vacancy-ordered double perovskite Rb₂SnCl₆ (Fm-3m, #225); GGA-PBE; calculated bandgap: 2.50 eV [experiment: optical gap 4.42 eV (powder, diffuse reflectance)]
Zr₂NbN₃ (P-3m1, #164), (10-10) face, 5.6 Å thin film; GGA-PBE; electron work function: 3.74 eV
ZrN (P6₃/mmc, #194); GGA-PBEsol; length of lattice vector a: 3.165 Å; unit cell dimension c: 5.443 Å; crystallographic density D_x: 7.401 g cm⁻³; nearest-neighbor distance averaged over all atoms: 2.278 Å; shortest interatomic distance d_min: 2.278 Å [experiment: ZrN (cubic, Fm-3m): density 7.09 g/cm³ (298 K)]
4H-NbSe2 (P-6m2); PBE+D3(BJ); ΔE_f: -0.87 eV atom⁻¹
ordered Ge₀.₅Si₀.₅O₂ (P2₁, #4), (001) face, 14.1 Å thin film; GGA-PBEsol; E_vac − E_CBM: 5.40 eV
CuPt-type In₀.₅Al₀.₅P, (11-20) face, 6.1 Å thin film; GGA-PBE; IP: 5.45 eV
HfZr3O8 (Pmm2), Ta substituting for Zr (site 2 of 2), 1 in 6; GGA-PBE; M_tot per cell: 0.916 μ_B; largest on-site spin moment: 0.608 μ_B
ordered GeS₀.₅Te₀.₅ (Cm, #8); HSE; calculated largest energy gap near the Fermi level: 1.077 eV; calculated electronic gap between occupied and empty levels: 1.077 eV
Sb₂S₃ (C2/m, #12), 2D sheet, layer number N = 1; r²SCAN+D3(BJ); IP: 6.28 eV
ordered In₀.₈Al₀.₂P₀.₆As₀.₄ (Cm, #8), (010) face, 4.2 Å thin film; GGA-PBEsol; IP: 5.40 eV
Mg₆SiSnGe (Imm2, #44); TPSS; volume: 23.2 Å^3/atom
NaMgBO3 (C2/c), neutral B vacancy, 36-atom cell; r²SCAN; M_tot per cell: 3 μ_B; largest on-site spin moment: 0.884 μ_B
ordered Mg₀.₅Cd₀.₅Te (P3m1, #156), neutral Mg self-interstitial (Mgᵢ), 36-atom supercell, elemental reference states; WC; energy of formation: 0.46 eV
CdSeO₃ (Pnma, #62); GGA-PBEsol; ΔE_f: -1.05 eV atom⁻¹ [experiment: CdSeO3 (phase not stated): formation enthalpy -585.1 kJ/mol (single crystal, 298.15 K, mean for alpha and beta polymorphs, solution calorimetry)]
HfGe₅N₈ (I-4, #82), neutral N-site vacancy (VN) (next to 2 Ge and 1 Hf), 28 atoms per supercell; r²SCAN; M_tot per cell: 1 μ_B; largest on-site spin moment: 0.135 μ_B
ordered Mg₀.₅Zn₀.₅S₀.₅Se₀.₅ (P3m1, #156); GGA-PBE; length of lattice vector a: 4.054 Å; unit cell dimension c: 6.583 Å; crystallographic density D_x: 3.557 g cm⁻³; nearest-neighbor distance averaged over all atoms: 2.419 Å; shortest interatomic distance d_min: 2.364 Å
Cu2As (P4/nmm), neutral N interstitial, 24-atom cell, Cu-rich; GGA-PBEsol; energy of formation: 2.36 eV
B4N3P (R-3m); PBE+D3 (remark: doubtful); harmonic average of the effective mass of holes over crystal directions: 1.039 m_e
PbI2 (P63mc), sheet, 4 layers; PET-MAD-S 1.6+D3(BJ) (machine-learned potential); energy of cleavage: 0.19 J m-2
In₂GaP₃ (P3m1, #156), Pb-on-Ga substitution (PbGa) (site 1 of 2), 1 out of 6; vdW-DF-cx (remark: doubtful); M_tot per cell: 0.109 μ_B; largest on-site spin moment: 0.022 μ_B
HgPb₂Sn (Cm, #8), (010) face, 3.4 Å thin film; GGA-PBE (remark: doubtful: it includes the strain energy of another functional's geometry); surface energy per unit area: 0.32 J m-2
LiBiSeTe (Pmn2₁, #31), (100) face, 8.9 Å thin film; optB88-vdW; IP: 5.02 eV
In2GaSb3 (P3m1), neutral In vacancy (site 2 of 2), 24-atom cell, from the pure elements; r²SCAN+SOC (remark: doubtful: it includes the strain energy of another functional's geometry); energy of formation: 2.63 eV
W₂Mo₃Si₃ (Ibam, #72), Bi-on-Si substitution (BiSi) (next to 4 Mo, 2 Si and 4 W), 8.33% Bi doping; r²SCAN; length of lattice vector a: 9.738 Å; length of lattice vector b: 9.722 Å; unit cell dimension c: 4.962 Å; ⟨d⟩ from the doped site to its 10 NNs: 2.716 Å; lattice volume change on a per-atom basis: 3.190 %